DFT results

Calculations on ScIn2AlO6 (C2/m) with MACE-MPA-0+D3(BJ) (machine-learned potential) yield a shear modulus (Hill average) of 82.23 GPa, a Young's modulus (Hill average) of 212.4 GPa, a Poisson's ratio (Hill average) of 0.291, a longitudinal speed of sound in a polycrystal of 6.884 km/s, a transverse speed of sound in a polycrystal of 3.736 km/s and an elastic Debye temperature of 554.6 K.
With WC, we obtain for CaMg6Y (P-6m2) a density of states within about 0.2 eV of the Fermi level of 0.783 states/eV per atom.
With SevenNet-l3i5 (machine-learned potential), we obtain for CdY2PbO6 (R3) a shear modulus (Hill average) of 43.84 GPa, a Young's modulus (Hill average) of 117.3 GPa, an elastic constant C11 of 204.3 GPa, an elastic constant C12 of 115.0 GPa, an elastic constant C13 of 83.16 GPa and an elastic constant C33 of 143.5 GPa.
With DFT-LDA, we obtain for Cd2SnGeAs4 (I-42m) a density of states within about 0.2 eV of the Fermi level of 0.105 states/eV per atom.
With HSE06 hybrid DFT, we obtain for cubic BaFeO3 (Pm-3m) a volume of 12 Å³ per atom. When BaFeO3 (R3m) is measured, the volume is 13.08 Å³/atom (293 K, diffraction).
Calculations on anatase titanium(IV) oxide with r2SCAN meta-GGA yield a lattice constant a of 3.786 Å, a lattice constant c of 9.590 Å, a density of 3.858 g/cm³, a mean distance to the nearest neighbour of 1.937 Å, a shortest distance from Ti to its first shell of neighbours of 1.937 Å and a longest distance from Ti to its first shell of neighbours of 1.989 Å. Measurements on it find a = 3.78, c = 9.51 Å (anatase, single crystal) and a density of 3.9 g/cm³ (anatase, theoretical density).
Calculations on B2NAs (I-42d) with r2SCAN meta-GGA yield a lowest optical phonon at the zone centre (negative if imaginary) of 267.1 cm⁻¹, a mean lattice thermal conductivity at 300 K of 80.37 W/(m K), a lattice thermal conductivity across the c axis at 300 K of 80.76 W/(m K), a lattice thermal conductivity along the c axis at 300 K of 79.60 W/(m K) and a mean lattice thermal conductivity at 300 K with a single isotope of each element of 81.79 W/(m K).
Calculations on Al2PBi (I-42d) with PET-OMat-S (machine-learned potential) yield an elastic constant C44 of 42.41 GPa, a Poisson's ratio (Hill average) of 0.258, a longitudinal speed of sound in a polycrystal of 4.604 km/s, a transverse speed of sound in a polycrystal of 2.630 km/s and an elastic Debye temperature of 293.1 K.
Calculations on Hf2InAl (I-4m2) with MACE-MPA-0 (machine-learned potential) (remark: without LO-TO splitting) yield a top optical phonon of 193 cm⁻¹.
With HSE06 hybrid DFT, we obtain for Mg4Mn4SnSi2Ge (I4mm) a net moment of 1.4 μB per atom.
Calculations on Ti3HfCN3 (P4/mmm) with SevenNet-l3i5 (machine-learned potential) yield an elastic constant C44 of 133.3 GPa, a Poisson's ratio (Hill average) of 0.260, a longitudinal speed of sound in a polycrystal of 7.906 km/s, a transverse speed of sound in a polycrystal of 4.500 km/s and an elastic Debye temperature of 682.8 K.
Calculations on CaIn2S3O (Cm) with r2SCAN meta-GGA yield an elastic Debye temperature of 331.2 K.
Calculations on Al2Se3 (Cc) (-2% biaxial strain in the (001) plane) with r2SCAN meta-GGA yield a computed band gap of 2.6 eV. Measurements on unstrained Al2Se3 (α, monoclinic, Cc) find a band gap of 3.1 eV.
With DFT (PBEsol), we obtain for Au2HPS4 (P1) (cell parameters taken from Ag2HPS4) (remark: without LO-TO splitting) a top optical phonon of 2124 cm⁻¹.
Calculations on NaAuS2 (P4/mbm) with DFT (PBEsol) yield an elastic constant C44 of -2.69 GPa.
With GW (G₀W₀@PBE), we obtain for SnI2 (R-3m) a computed band gap of 2.6 eV. In experiments on SnI2 (C2/m), the band gap is 2.4 eV.
With r2SCAN meta-GGA, we obtain for NbVAl (Imma) an electron-phonon coupling constant λ of 0.689 and an electrons' mean free path at 300 K of 2.489 nm.
With DFT (PBEsol), we obtain for sodium zinc arsenate (I-4) a mean electron mass of 0.44 electron masses.
With HSE06+BSE, we obtain for LaCuO2 (P6_3/mmc) (+0.5% biaxial strain parallel to (0001)) (remark: doubtful) a binding energy of the lowest direct exciton of 0.735 eV, an energy of the lowest bright exciton of 3.346 eV and a refractive index at 589 nm with excitons of 2.284.
Calculations on BeSnPAs (I2_12_12_1) with DFT-LDA yield a bulk modulus of 76 GPa.
Calculations on Fr2In2I3Br (Pm) with DFT (PBEsol) yield a mean electronic relative permittivity of 4.296 and a long-wavelength refractive index (mean over directions) of 2.073.
Calculations on chalcopyrite silver aluminum diselenide (+1% [001] uniaxial strain) with r2SCAN meta-GGA yield a mean transverse strain of -0.399 %.
With r2SCAN meta-GGA, we obtain for HfZrMoAu (P4mm) (cell parameters taken from HfZrMoRh) a resistivity from phonons at 300 K (in the basal plane) of 24.17 μΩ cm, a resistivity from phonons at 300 K (along c) of 18.46 μΩ cm, an electron-phonon coupling constant λ of 0.512 and an electrons' mean free path at 300 K of 5.205 nm.
Calculations on NbSe2I2 (C2/m) with rVV10 (remark: without LO-TO splitting) yield a top optical phonon of 313 cm⁻¹.